compound  space group  system  method  result  experimental value
monoclinic Cl8Fe6O5  No. 12  -  r2SCAN+U  largest atomic magnetic moment 3.89 μ_B; magnetisation μ0M 0.00 T; energy of the lowest non-ferromagnetic order relative to the ferromagnetic state -139.7 meV per magnetic atom  -
Cs3RbAl4Cl16  Pm  -  r²SCAN  cell volume per atom 32.2 A^3/atom  -
Cs3W2Br9  R3m  -  r2SCAN+rVV10  E_form -1.25 eV atom⁻¹  -
hexagonal BeHfZn  No. 194  -  r2SCAN+rVV10  net magnetic moment μ 0.00 μB per atom  -
trigonal BaMgO6Ti2  No. 162  -  r²SCAN  cell volume per atom 14.2 A^3/atom  -
PbSnSeS  Pmc21  -  r2SCAN+rVV10  theoretical E_gap 0.71 eV  -
cubic PdSbSn  No. 216  -  r²SCAN  E_form -0.27 eV atom⁻¹  -
quaternary Heusler AlCrVZr  -  -  r2SCAN+rVV10  net magnetic moment μ 0.00 μB per atom  -
tetragonal F2Mg  No. 137  -  rev-vdW-DF2  ρ_calc 3.18 g/cm^3  F2Mg (sellaite, P42/mnm): density 3.15 g/cm³ (298 K)
Ta2ReIr  Fm-3m  -  r²SCAN  net magnetic moment μ 0.00 μB per atom  -
monoclinic CoF3  No. 15  -  r2SCAN+U  E_form -2.13 eV atom⁻¹  CoF3 (R-3c): formation enthalpy -193.8 kcal/mol (298 K)
tetragonal LaO7Sr2Ti2  No. 107  -  PBEsol+DMFT at 600 K, paramagnetic  correlation-induced mass enhancement calculated with DMFT 1.5; Sommerfeld coefficient γ per formula unit from DMFT 21.0 mJ/(mol K²); largest equal-time local moment ⟨m_z²⟩^(1/2) from dynamical mean-field theory (DMFT) 1.26 μ_B; largest long-lived local moment along one axis in paramagnetic DMFT 0.2 μ_B; energy gap from paramagnetic DMFT 0.0 eV  -
Ar2NaIF6  Fm-3m  -  HSE  theoretical E_gap 5.33 eV  -
AlSbO4  I41md  -  DD-r2SCANH with spin-orbit coupling  theoretical E_gap 4.97 eV  -
rhombohedral As2ScTi  No. 166  -  r²SCAN  cell volume per atom 18.8 A^3/atom  -
tetragonal Ca3HgTl  No. 140  -  r²SCAN  E_form -0.46 eV atom⁻¹  -
LiInSiTe4  I-4  -  r²SCAN  theoretical E_gap 0.84 eV  -
tetragonal Na7NbSe8Si  No. 81  -  G0W0@r2SCAN  theoretical smallest vertical QP gap minus fundamental QP gap (G₀W₀ without e–h interaction) 0.06 eV  -
trigonal As2GeLi4Mg3  No. 156  -  HSE  theoretical smallest direct band-gap energy Eg,dir 1.35 eV  -
HgBrCl  Pnma  -  HSE  theoretical smallest direct band-gap energy Eg,dir 3.49 eV  -
tetragonal ScTe2Ti5  No. 115  -  GGA-PBE  cell volume per atom 18.3 A^3/atom  -
monoclinic CsCuSe3  No. 15  -  r²SCAN  relative mass taken up as O2 in the first step 1.4 %  -
cubic CoH6Sr2  No. 225  -  r²SCAN  largest atomic magnetic moment 0.52 μ_B; magnetisation μ0M 0.00 T; absolute spin polarisation at the Fermi level 0.0 %; energy of the lowest non-ferromagnetic order relative to the ferromagnetic state -32 meV per magnetic atom  -
tetragonal Br2GdO4Tc  No. 119  -  r2SCAN+rVV10  E_form -2.00 eV atom⁻¹  -
orthorhombic AgF4Tm  No. 31  -  r²SCAN  cell volume per atom 12.9 A^3/atom  -
tetragonal BaC2Ni  No. 129  -  r2SCAN+rVV10  net magnetic moment μ 0.00 μB per atom  -
MnCl3  R-3  -  HSE  cell volume per atom 22.6 A^3/atom  -
tetragonal BaBeF4  No. 88  -  DD-r2SCANH with spin-orbit coupling  theoretical E_gap 13.25 eV  -
Y2Au2In  P4/mbm  -  r²SCAN  modulus of rigidity 34.5 GPa; Young's modulus 92 GPa  -
trigonal BiCl6Y  No. 147  element: Cl, temperature: 600, vacancies: 2  PET-MAD, by classical dynamics  log10 of the Cl tracer diffusion coefficient (or its upper bound) at 600 K with 2% Cl vacancies, from MD with a universal interatomic potential -6.83 cm²/s; base-10 logarithm of the chlorine ion conductivity (or its upper limit) at 600 K with 2% vacancies on the chlorine sublattice from molecular dynamics using a universal machine-learning potential -1.89 S/cm  -
monoclinic CoCs2O4Sr  No. 11  -  r2SCAN+U  net magnetic moment μ 0.00 μB per atom  -
LiBO2  Cmc21  -  r²SCAN  cell volume per atom 9.2 A^3/atom  LiBO2 (P21/c): volume 9.26 Å³/atom (diffraction)